1. GaBNP (space group No. 187), +2.4% [11-20] uniaxial strain: PBEsol+D3 strain energy E_s 9.100 meV per atom, σ_uniaxial (tensile > 0) 8.375 GPa
2. intermetallic Pd₂MnPt₃Ni₂ (space group No. 65): r2SCAN meta-GGA density of states within about 0.2 eV of the Fermi energy 1.122 states/eV per atom, spin polarisation of the electronic states near the Fermi level -34.40 %, highest spin moment of any atom 3.889 μ_B
3. Zr₅C₂N₃ (space group No. 166), +1.2% equibiaxial strain in (0001): DFT (PBE) density of states within about 0.2 eV of the Fermi energy 0.247 states/eV per atom
4. scandium hafnium tantalum oxide (ScHf₂TaO₈) (space group No. 82), +2% equibiaxial strain in (001): DFT (PBEsol) ε_⊥ (normal to the (001) plane) -0.959 %
5. GeHg₂SnO₅ (space group No. 156), under 3 GPa pressure: r2SCAN+rVV10 density of states within about 0.2 eV of the Fermi energy 0.158 states/eV per atom
6. InBSb₂ (space group No. 160), under 3 GPa pressure: DFT (PBE) volume per atom 25.4 Å³/atom
7. CSi₅ (space group No. 156): r2SCAN meta-GGA ΔH_f 0.26 eV atom⁻¹
8. CaCoOS (space group No. 63): DFT (PBE) density of states within about 0.2 eV of the Fermi energy 0.589 states/eV per atom, highest spin moment of any atom 2.075 μ_B; vs observed: CaCoOS (P63mc): ordered moment 2.72 μB (for Co, 8 K, neutron powder diffraction)
9. Ni3Cu3Sn2 (space group Pm), at 5 GPa: DFT (PBEsol) volume per atom 12.7 Å³/atom
10. Sc2In2BN5 (space group R3m): MACE-MPA-0 (machine-learned potential) lowest zone-center optical phonon frequency (negative if imaginary) -561.8 cm-1
11. GeSi₂ (space group No. 156), -1% [0001] uniaxial strain: GW (G0W0 from PBE) calculated band-gap energy 0.90 eV
12. ordered Hf₀.₂₅Zr₀.₇₅O₂ (space group No. 121), +1.5% [001] uniaxial strain, lateral dimensions fixed: DFT (PBE) (remark: doubtful) directionally averaged hole effective mass (harmonic mean) 1.323 mₑ
13. lanthanum yttrium oxide (La₃YO₆) (space group No. 8), +1% equibiaxial strain in (001): PET-OMat-S (machine-learned potential) volume per atom 16.2 Å³/atom
14. HgZnSe2 (space group P3m1), +2% biaxial strain in the (0001) plane, other dimensions held: r2SCAN meta-GGA strain energy E_s 7.373 meV per atom, mean biaxial stress (tension positive) 2.244 GPa
15. molybdenum(IV) telluride (space group No. 205): DFT-LDA magnetic moment 0.57 Bohr magnetons per atom
16. Mg₂AsCl (space group No. 156), (0001) plane strained biaxially by +2.4%, remaining dimensions unchanged: GW (G0W0 from LDA) calculated band-gap energy 2.01 eV